Compound	Symmetry	System	Method	Remark	Result	lab value
Co3Ni2	P4/mmm	+0.75% biaxial strain in the (110) plane	PBEsol+DMFT	-	highest long-lived on-site d-electron moment in the paramagnetic (PM) phase 1.057 μ_B; maximum equal-time d-shell moment 1.678 μ_B; quasiparticle mass enhancement 1/Z 2.424	-
LaAu4Cd3	P4/mmm	-	DFT (PBEsol)	-	density of states within about 0.2 eV of the Fermi energy 0.406 states/eV per atom	-
Rh$_6$Cu$_3$AlIn$_2$	C2/m	-	DFT (PBEsol)	-	compression modulus 199 GPa	-
Ti$_3$Nb$_3$Ge$_4$	Amm2	under biaxial strain of -1% in the (001) plane	DFT (PBEsol)	-	density of states within about 0.2 eV of the Fermi energy 0.403 states/eV per atom; strain energy per atom 3.283 meV atom⁻¹; average in-plane stress (tensile positive) -3.182 GPa	-
Cd$_6$S$_2$SeTe$_3$	Cm	under biaxial strain of -1% in the (001) plane	hybrid DFT (HSE06)	-	theoretical band-gap energy 1.24 eV	-
C$_{20}$H$_{14}$N$_2$O$_8$	P-1	at p = 8 GPa	rVV10	doubtful: the cell isn't fully relaxed	volume 7.7 A^3/atom	C20H14N2O8 (P-1) at ambient pressure: volume 9.84 Å³/atom (296 K, diffraction)
Cs2RbRhO6	Fm-3m	-	DFT (r2SCAN)	doubtful	mean NN distance 2.222 Å; average of the 6 shortest interatomic distances from the Rh site 1.853 Å	-
TaW$_3$S$_5$Te$_3$	P3m1	-	DFT (LDA)	-	theoretical band-gap energy 0.00 eV	-
Na2TiN2	P-3m1	on the lattice of Cu2TiN2	DFT (r2SCAN)	-	Poisson's ratio ν$_H$ in the Hill approximation 0.284; polycrystalline longitudinal elastic wave velocity v$_l$ 6.697 km s⁻¹; v$_t$ (polycrystal) 3.677 km s⁻¹; Debye temperature from elastic constants 564.3 K	-
ScFeGe	I4/mmm	ferromagnetic (001) planes stacked antiferromagnetically	PBEsol+SOC	-	magnetic moment per atom 0.00 μB/atom	-
Sr$_4$Zn$_3$Ga	Pmm2	-	PET-MAD-S 1.6 (machine-learned potential)	-	Hill shear modulus 13.02 GPa; VRH Young's modulus 33.83 GPa; Poisson's ratio ν$_H$ in the Hill approximation 0.299; polycrystalline longitudinal elastic wave velocity v$_l$ 3.320 km s⁻¹; v$_t$ (polycrystal) 1.779 km s⁻¹; Debye temperature from elastic constants 188.1 K	-
Au2Ag4Sn3	P-1	-	OFR2	doubtful: it includes the strain energy of another functional's geometry	formation energy from the elements -0.01 eV atom⁻¹	-
Sc$_4$RhAu$_2$Ga	R-3m	-	hybrid DFT (HSE06)	-	min. optical phonon freq. at Γ (imag. as negative) 39.21 cm^-1	-
Nb$_4$V$_2$Mo$_3$	P-3m1	under biaxial strain of +1% in the (0001) plane	DFT (r2SCAN)	doubtful	strain energy per atom 2.130 meV atom⁻¹	-
CoPt$_2$Pd	P4/mmm	lattice parameters set to CoPt$_2$Ni values	DFT (PBEsol)	-	density of states within about 0.2 eV of the Fermi energy 1.153 states/eV per atom; average Fermi velocity 3.741 10⁵ m/s; spin polarization near the Fermi level -10.53 %; largest atomic spin magnetic moment 1.814 μ_B; orbital moment m$_{orb}$ of the most strongly magnetic element 0.044 μ_B	-
anatase TiO2	I41/amd	+2.25% shear strain between [001] and [110]	vdW-DF-cx	-	average electron effective mass 0.55 m_e	unstrained TiO2 (anatase, I41/amd): electron mass 1 m_e (smallest effective mass, slightly oxygen-deficient)